GeSiW (C2/m), (001) surface plane, 12.2 Å film; PET-OMAD-S (machine-learned potential); γ_surf: 1.56 J/m²
anatase O2Ti; MACE-MPA-0+D3(BJ) (machine-learned potential); average volume per atom: 11.6 Å^3/atom [experiment: volume 11.36 Å³/atom (diffraction)]